First-principles data

| compound | space group | system | method | remark | theoretical lowest direct bandgap [eV] | experiment |
|---|---|---|---|---|---|---|
| BiSbSe2Te | R3m | - | HSEsol | - | 0.638 | BiSbSe2Te (alloy, R-3m): band gap = 0.26 eV (5 K, onset of infrared transmittance) |
| indium monotelluride | No. 12 | - | PBE0@PBE | doubtful: the step to a band edge, which was taken from another method's bands, may not hold here | 1.149 | InTe (tetragonal TlSe-type, I4/mcm): band gap = 0.4 eV (77 K, scanning tunnelling spectroscopy) |
| 3R-MoS2 | R3m | +2.4% uniaxial strain along [11-20] | HSE06@PBE | - | 2.138 | - |
| ZnSnO2 | - | sheet | PBE | - | 3.303 | - |
| CdMg3N2I2 | No. 35 | under uniaxial strain of +1.6% in the [010] direction | HSE06@PBE | doubtful: the step to a band edge, which was taken from another method's bands, may not hold here | 1.686 | - |
| Ca2AlTaO6 | I4/m | - | GW (G0W0 from PBEsol) | - | 6.131 | - |
| aluminium phosphide | No. 216 | in the AlAs lattice | PBEsol | - | 2.237 | unstrained AlP (zincblende, F-43m): smallest direct gap = 3.62 eV (300 K, excitonic gap, photoluminescence) |
| ordered ZnS0.5Se0.5 | No. 156 | - | GW (G0W0 from PBE) | - | 2.432 | - |